Calculated properties

Ag2ZnIn2S5 (space group Cm, no. 8) was studied in r²SCAN, where its shear modulus equals 18 GPa and its Young's modulus equals 50 GPa.

ordered K1.5Na0.5Se (space group P21/m, no. 11) was studied in r2SCAN+rVV10, where its binding energy of a hydrogen-like donor equals 85.1 meV, its orbital radius of a hydrogen-like donor equals 11.4 Å and its static permittivity that screens a point charge equals 7.9.

Al6Ge5 (space group R-3c, no. 167) was studied in QSGW with the vertex, where its band gap by QSGW with the vertex equals 0.89 eV and its least direct gap by QSGW with the vertex equals 1.15 eV.

Within r2SCAN+rVV10, ordered NdTe0.2Se0.8 (space group C2/m, no. 12) (remark: 4f levels left out) is found to have a theoretical band gap of 0.00 eV.

the HgZrS2 (100) surface (space group P-1, no. 2) (terminated at a different atomic plane) was studied in r2SCAN+rVV10, where its surface energy equals 0.27 J/m2.

Within r²SCAN, HfPt5Si (space group P4/mmm) is found to have a volume of 15.8 Å³/atom.

Within r²SCAN, DyBCO (DyBCO) is found to have a bulk modulus of 127 GPa.

Within r²SCAN, a neutral N vacancy in HfMoN2 (space group Pnma) (N-rich) is found to have a formation energy of 2.42 eV.

Within DD-RSH-CAM with spin-orbit coupling, ZnIn2GeN4 (space group I-42m, no. 121) is found to have a theoretical band gap of 1.63 eV.

Within r2SCAN+rVV10, the Na3InBi2 (010) surface (space group P21/c, no. 14) is found to have a work function of 3.36 eV.

The (0001) surface of Nd3Dy (space group P63/mmc) was studied in RPBE, where its adsorption energy of H by RPBE equals -0.76 eV.

In the lab, YGa6 (P4/nbm) shows a volume of 19.07 Å³/atom (diffraction). Within r2SCAN+rVV10, YGa6 (space group P4/nbm) is found to have a volume of 18.6 Å³/atom.

Ba2Zn5Ge3 (space group Ibam, no. 72) was studied in r2SCAN+rVV10, where its shear modulus equals 38 GPa and its Young's modulus equals 95 GPa.

titanium(IV) carbonate (space group P21/c, no. 14) was studied in r²SCAN, where its mean electron effective mass equals 1.01 m_e.

Within r2SCAN+rVV10, CaBi2Se4 (space group R-3m, no. 166) is found to have a binding energy of a hydrogen-like donor of 5.0 meV, an orbital radius of a hydrogen-like donor of 49.9 Å and a static permittivity that screens a point charge of 29.6.

Co3O4 (space group Fd-3m) was studied in two-component LDA, where its positron lifetime in the perfect crystal equals 130.1 ps.